CdZn2SSe2 (Cm) by HSEsol => theoretical band-gap energy 1.97 eV
Pb4SnTe5 (C2/m) by r2SCAN (remark: doubtful) => directionally averaged hole effective mass (harmonic mean) 0.114 m₀
Mo2WH3 (Cmcm, No. 63) by r2SCAN => electronic DOS in a window of about ±0.4 eV centered on the Fermi energy 0.418 states/eV per atom, maximum zone-centre phonon frequency ω_max of the modelled cell 1082 1/cm, E_mix (ref. WH and MoH, both P63/mmc) -1.056 meV atom⁻¹
TiAu3 (Pm-3m, No. 221) by MS1 => magnetization M 0.49 μB per atom
NbRu2 (Immm, No. 71) by SOGGA (remark: without LO-TO splitting) => highest-frequency Γ mode without LO–TO splitting 210 1/cm
LaHgSbO (P4/nmm, No. 129), at the lattice parameters of LaHgAsO by PBEsol (remark: without LO-TO splitting) => highest-frequency Γ mode without LO–TO splitting 375 1/cm
rock-salt CsF (Fm-3m, No. 225), +0.75% isotropic strain within the (001) plane by r2SCAN => density 4.587 g cm⁻³, nearest-neighbor distance averaged over all atoms 2.996 angstrom, d_min(F–first shell) 2.996 angstrom, maximum distance from F to its first-shell neighbors 3.030 angstrom, lattice strain Δd/d_0 of the (001) planes -0.369 % [experiment: unstrained CsF (Fm-3m): density = 4.64 g/cm³ (single crystal)]
Ba3B2Hf3O12 (P-62m) by LDA (remark: doubtful: it includes the strain energy of another functional's geometry) => enthalpy of formation -3.62 eV atom⁻¹
Al3Au4Zn (P4/mmm, No. 123) by GAM => theoretical band-gap energy 0.00 eV
MoVN2 (P-6, No. 174) by PBEsol => electronic DOS in a window of about ±0.4 eV centered on the Fermi energy 0.453 states/eV per atom, shear modulus (VRH average) 246.9 GPa, E_VRH 605.8 GPa, C11 688.0 GPa, C12 178.3 GPa, C13 184.3 GPa
SnPtS2Se2 (C2/m, No. 12), under uniaxial strain of +0.8% in the [001] direction by r²SCAN+D3(BJ) => lowest Γ-point phonon frequency excluding acoustic modes (imaginary reported as negative) 87.35 1/cm
Sn4Se5 (I4/m, No. 87), at the lattice parameters of Sn4S5 by PBEsol => lowest Γ-point phonon frequency excluding acoustic modes (imaginary reported as negative) 18.49 1/cm
EuAgSeF (P4/nmm, No. 129), +3% strain along the [110] axis, no transverse cell relaxation by r2SCAN => lowest Γ-point phonon frequency excluding acoustic modes (imaginary reported as negative) 36.56 1/cm
YScO2 (R-3m, No. 166) by r2SCAN => cell volume per atom 16.7 Å³ per atom
ScTiGe (P4/nmm, No. 129) by vdW-DF3-opt2 => electronic DOS in a window of about ±0.4 eV centered on the Fermi energy 0.883 states/eV per atom
WO2 (R3m) by rVV10 => cell volume per atom 11.7 Å³ per atom [experiment: WO2 (P21/c): volume = 11.09 Å³/atom (diffraction)]
Ca2TiPtO6 (I4/m, No. 87) by SCAN+rVV10 (remark: doubtful) => effective mass of electrons 0.43 m₀
SrPtGe3 (I4mm, No. 107) by r2SCAN => electronic DOS in a window of about ±0.2 eV centered on the Fermi energy 0.320 states/eV per atom, intraband plasma frequency ω_p (isotropic average) 4.801 eV, bare in-plane plasma frequency ω_p,ab 5.070 eV, ω_p ∥ c 4.213 eV, (ρλ)_avg over directions 17.65 10⁻¹⁶ Ω m², ab-plane ρ × λ 16.54 10⁻¹⁶ Ω m²
WNi4 (I4/m) by HSE06 => cell volume per atom 11.3 Å³ per atom [experiment: volume = 11.67 Å³/atom (diffraction)]
BaCdO2 (P3_121, No. 152) by PBEsol0 (remark: without LO-TO splitting) => highest-frequency Γ mode without LO–TO splitting 576 1/cm
Tl4As3Bi (P-43m, No. 215) by PET-OMAD-S (machine-learned potential) => K_0 40 GPa
FrKBr2 (R-3m, No. 166) by PET-MAD-S 1.6 (machine-learned potential) => shear modulus (VRH average) 7.74 GPa, E_VRH 19.10 GPa, C11 21.69 GPa, C12 5.87 GPa, C13 7.63 GPa, C33 22.09 GPa
InGa2B2As5 (Imm2) by PBEsol => maximum zone-centre phonon frequency ω_max of the modelled cell 596.3 1/cm, E_mix (ref. InGa4As5 and InB4As5, both Imm2) 63.79 meV atom⁻¹
Ti4C3Si (Pmm2, No. 25) by PBEsol => cell volume per atom 12.1 Å³ per atom